When ordered Sr$_{0.5}$Ba$_{0.5}$Ag$_{2}$O$_{2}$ (space group C2, monoclinic) is calculated with r2SCAN+rVV10 (remark: doubtful: it includes the strain energy of another functional's geometry), the formation energy is -1.3 eV per atom.
We ran r2SCAN+rVV10 on AlBi2O6Ti (space group Amm2, No. 38) (remark: doubtful: it includes the strain energy of another functional's geometry) and found that its formation energy is -2.3 eV per atom.
We ran WC on Mg$_{6}$S$_{5}$Se (space group P3m1, trigonal) and found that its formation energy is -1.4 eV per atom.
When La$_{2}$ScAlO$_{6}$ (space group P4/mmm, tetragonal) is calculated with DFT-PBE (remark: doubtful: it includes the strain energy of another functional's geometry), the formation energy is -3.4 eV per atom.
When theta-Ga2Cu (space group P4/mmm) is calculated with DFT-PBE, the formation energy is 0.0 eV per atom.
We ran DFT-PBEsol on PbSiC$_{2}$ (space group R3m, rhombohedral) and found that its formation energy is 0.8 eV per atom.
We ran DFT-PBEsol on Sn2GeSiO6 (space group R3) and found that its formation energy is -1.9 eV per atom.
When In$_{3}$NiSn (space group Cm, monoclinic) is calculated with DFT (LDA), the formation energy is 0.1 eV per atom.
We ran DFT-PBE on AgScF4 (space group R-3m) and found that its formation energy is -2.9 eV per atom.
We ran DFT-r2SCAN on V3Al (space group Pm-3n) and found that its formation energy is -0.2 eV per atom.
When Fe$_{2}$OSe (space group R$\bar{3}$m, rhombohedral) is calculated with DFT-PBEsol (remark: not the ground state), the formation energy is -0.3 eV per atom.
We ran DFT-PBE on MgZnF4 (space group Cmmm) and found that its formation energy is -2.9 eV per atom.
When NaW2S4 (space group P2/m) is calculated with DFT-PBEsol, the formation energy is -0.7 eV per atom.
We ran DFT-r2SCAN on cubic perovskite calcium zirconate (initialized in Pm-3m symmetry) (remark: doubtful: it includes the strain energy of another functional's geometry) and found that its formation energy is -3.4 eV per atom. In the lab, CaZrO3 (Pnma) shows a formation enthalpy of -1767 kJ/mol (298 K, Kubaschewski's thermochemical tables).
When InCuO (space group C2/c, monoclinic) is calculated with DFT (LDA) (remark: doubtful: it includes the strain energy of another functional's geometry), the formation energy is -0.5 eV per atom.
When Pt4S3Se5 (space group P3m1) (P3m1 order with 25% unlike pairs) is calculated with rev-vdW-DF2, the formation energy is -0.4 eV per atom.
When ZrW3Si4 (space group Pmm2) is calculated with DFT (LDA) (remark: doubtful: it includes the strain energy of another functional's geometry), the formation energy is -0.2 eV per atom.
We ran DFT-PBEsol on Sn3S5Se (space group P3m1) (remark: doubtful: it includes the strain energy of another functional's geometry) and found that its formation energy is -0.4 eV per atom.
We ran DFT (LDA) on SiCoGe (space group P$\bar{6}$2m, hexagonal) (remark: doubtful: it includes the strain energy of another functional's geometry) and found that its formation energy is 0.2 eV per atom.
When spinel MgRh$_{2}$O$_{4}$ (space group Fd$\bar{3}$m, cubic) is calculated with DFT-PBEsol, the formation energy is -1.3 eV per atom.
We ran PBE+D3(BJ) on GaAl$_{6}$P$_{7}$ (space group R3m, rhombohedral) (remark: doubtful: it includes the strain energy of another functional's geometry) and found that its formation energy is -0.6 eV per atom.
We ran DFT-r2SCAN on PtNi$_{3}$Si$_{4}$ (space group Pm, monoclinic) (remark: doubtful: it includes the strain energy of another functional's geometry) and found that its formation energy is -0.5 eV per atom.
We ran WC on Pb2ZrTiO6 (space group P4/mmm) (started as Pmmm) (remark: doubtful: it includes the strain energy of another functional's geometry) and found that its formation energy is -2.4 eV per atom.
We ran rev-vdW-DF2 on Ge2Ga2S5 (space group P-3m1) and found that its formation energy is -0.5 eV per atom.
When CoTe4V (space group P-6m2, No. 187) is calculated with rev-vdW-DF2, the formation energy is -0.2 eV per atom.
We ran DFT (LDA) on Co2Ga10HfSr (space group Pmmm, No. 47) and found that its formation energy is -0.4 eV per atom.
When Ge2BiGa3S8 (space group C222) is calculated with DFT-PBE, the formation energy is -0.3 eV per atom.
We ran DFT (LDA) on ordered Ge$_{0.25}$Si$_{0.75}$O$_{2}$ (space group C2, monoclinic) (remark: doubtful: it includes the strain energy of another functional's geometry) and found that its formation energy is -2.7 eV per atom.
When MnCo$_{3}$ (space group Pm$\bar{3}$m, cubic) is calculated with DFT-PBEsol (remark: not the ground state; doubtful), the formation energy is 0.1 eV per atom.
We ran DFT-PBEsol on Sn$_{3}$Ge$_{5}$Si$_{4}$ (space group P3m1, trigonal) and found that its formation energy is 0.1 eV per atom.
When TaZrTi$_{2}$Si$_{4}$ (space group Pmmm, orthorhombic) is calculated with PBE+rVV10L (remark: doubtful: it includes the strain energy of another functional's geometry), the formation energy is -0.5 eV per atom.
We ran r2SCAN+D3(BJ) on ordered W$_{0.25}$Mo$_{0.75}$Se$_{0.75}$Te$_{1.25}$ (space group Pm, monoclinic) and found that its formation energy is -0.4 eV per atom.